DFT results

Q: What does r²SCAN give for Hf2NiGe2 [C2/m]?
A: The bulk modulus B is 161 GPa.

Task: estimate the RPBE result for the (101) facet of HoRhSb [Pnma] (remark: on (101), next to Ho, Rh and Sb).
Answer: dissociative chemisorption energy of N2 with fragments on neighbouring sites at the RPBE level 1.45 eV

Task: estimate the HSE06+D3 result for GaInO4Zn [P2_1/m].
Answer: theoretical smallest valence-to-conduction band separation at the same k-point 3.31 eV, theoretical E_gap with SO coupling 2.92 eV, ρ 6.49 g/cm^3 and formation energy ΔEcp relative to the most competing phases 20 meV/atom
In the lab, GaInO4Zn (R-3m) shows a band gap of 3.27 eV (powder, optical gap) and a density of 6.1 g/cm³ (single crystal, epitaxial film, X-ray reflectivity).

Task: estimate the r2SCAN, against HSE06's band edges result for vanadium at the Al position in AlAsGaP [R3m].
Answer: donor ionisation energy (EC − ED) 1.91 eV, acceptor ionization energy 1.84 eV and trap depth of the deepest defect level, relative to the nearest band edge 0.25 eV

Task: estimate the r2SCAN+rVV10 result for Cu3SiTe4 [I-42m] (remark: with most of the surface rearranged).
Answer: crystal elongation from the Wulff construction 1, equilibrium crystal shape (ECS) flatness 1.1, area-averaged γ of the equilibrium crystal shape (ECS) 0.557 J/m2, ΔEf (5 nm particle) -0.004 eV/atom and sphericity of the equilibrium crystal shape 0.95

Task: estimate the r²SCAN result for B2CeRh3 [P6/mmm].
Answer: E_form -0.76 eV/atom

Task: estimate the RPBE result for O3Pb2 [P2_1/c] (compare: mixture).
Answer: RPBE equilibrium volume 17.09 Å^3/atom and formation energy computed using the RPBE functional -0.814 eV/atom
In the lab, O3Pb2 (P21/c) shows a volume of 15.28 Å³/atom (diffraction) and a formation enthalpy of -491.7 kJ/mol (298 K).

Task: estimate the HSE result for AuInZr [F-43m].
Answer: theoretical band gap 0.68 eV

Q: What does GGA-PBEsol give for Li3Nd3O12Te2 [Ia-3d]?
A: The volume per atom is 12.4 Å^3/atom.

Task: estimate the r²SCAN result for ilmenite-type O3SnZn [R-3].
Answer: high-frequency dielectric constant ε∞ (r2SCAN) 4.25

Q: What does r²SCAN give for the (0001) facet of Co8CuHf3 [R3m]?
A: The energy of fluorine adsorption with the regularized-restored SCAN (r²SCAN) functional is -1.795 eV.

Q: What does r2SCAN+rVV10 give for P2Se3 [P2_1/c]?
A: The magnetization M is 0.00 μ_B/atom.

Q: What does r²SCAN give for OZr6 [P-31m] (no spin)?
A: The ρ is 6.53 g/cm^3, the cohesive energy Ec is 6.14 eV/atom and the total DOS at the Fermi energy is 0.57 per eV per atom.

Task: estimate the r2SCAN+rVV10 result for CuMg2AlSe4 [I-42m].
Answer: magnetization M 0.00 μ_B/atom

Q: What does r²SCAN give for the (103) facet of AlTc2 [I4/mmm]?
A: The E_surf is 2.81 J/m2.

Task: estimate the r2SCAN, against HSE06's band edges result for interstitial Ag in BaGe2O5 [Cmce].
Answer: donor ionisation energy (EC − ED) 0.36 eV, trap depth of the deepest defect level, relative to the nearest band edge 1.52 eV and acceptor ionization energy 3.55 eV